Computed values

Crystal & Symmetry & Case & Method & Remark & Result & experiment \\
\hline
Sn$_2$AsPS$_6$ & No. 146 & - & rVV10 & - & theoretical energy gap 0.9 eV & - \\
In$_2$SnBi$_2$ & No. 12 & biaxially strained by +1% in the (100) plane & r²SCAN & without LO-TO splitting & maximum zone-center phonon frequency (no LO-TO splitting) 110 cm⁻¹ & - \\
TaWRu$_4$Ir$_2$ & No. 12 & - & rVV10 & - & ΔH$_f$ -0.3 eV per atom & - \\
HfGeO$_4$ & No. 141 & - & r2SCAN+D3(BJ)-ATM & - & theoretical energy gap 5.1 eV & - \\
SnSi$_7$ & No. 160 & biaxially strained by -1% in the (0001) plane & PET-MAD-S 1.6 (machine-learned potential) & - & strain energy E$_s$ 2.409 meV per atom; ⟨σ$_∥$⟩ (tension positive) -1.798 GPa & - \\
WVRu$_6$ & No. 187 & - & r²SCAN & - & volume 14 Å3/atom & - \\
Hf$_4$SiGe$_3$ & No. 6 & - & GGA-PBEsol & - & volume 18 Å3/atom & - \\
C49 ZrSi$_2$ & - & biaxially strained by -3% in the (001) plane & r2SCAN+rVV10 & - & DOS near E$_F$ (about ±0.2 eV) 0.180 states/eV per atom; strain energy E$_s$ 25.88 meV per atom; ⟨σ$_∥$⟩ (tension positive) -8.666 GPa & - \\
chalcopyrite AgGaS$_2$ & - & - & r²SCAN & - & volume 21 Å3/atom & volume 21.15 Å³/atom (diffraction) \\
ZnSiSb2 & I-42d & - & HSE & - & hole effective mass (harmonic mean over directions) 0.147 mₑ & - \\
In$_4$AlAs$_3$Sb$_2$ & No. 160 & biaxially strained by +1.5% in the (0001) plane & MACE-MPA-0 (machine-learned potential) & - & strain energy E$_s$ 3.930 meV per atom; ⟨σ$_∥$⟩ (tension positive) 1.345 GPa & - \\
MgZr$_3$ & No. 221 & - & GGA-PBEsol & - & volume 22 Å3/atom & - \\
InGa2AlP4 & C2/m & - & optB88-vdW & doubtful: it includes the strain energy of another functional's geometry & ΔH$_f$ 0.0 eV per atom & - \\
LaInSi$_2$ & No. 164 & biaxially strained by -4.5% in the (11$\bar{2}$0) plane & HSE & - & theoretical energy gap 0.0 eV & - \\
TaTiCN & R3m & - & r2SCAN+rVV10 & - & DOS near E$_F$ (about ±0.2 eV) 0.323 states/eV per atom; average Fermi velocity 6.845 10⁵ m/s; unscreened plasma energy averaged over polarisation directions 6.858 eV; ω$_p$ (basal plane) 7.551 eV; unscreened plasma frequency along c 5.202 eV; product of resistivity and electron mean free path, averaged over directions 8.329 10⁻¹⁶ Ω m² & - \\
Fe3Al & Fm-3m & +3.6% biaxial strain in the (111) plane & HSE & - & DOS near E$_F$ (about ±0.2 eV) 0.362 states/eV per atom; spin polarisation in the vicinity of the Fermi level -32.32 %; maximum local spin moment 3.019 Bohr magnetons; strain energy E$_s$ 5.974 meV per atom; ⟨σ$_∥$⟩ (tension positive) 6.622 GPa & unstrained Fe3Al (ordered bcc, Fm-3m): ordered moment 2.14 μB (for Fe, Fe site with eight Fe neighbours) \\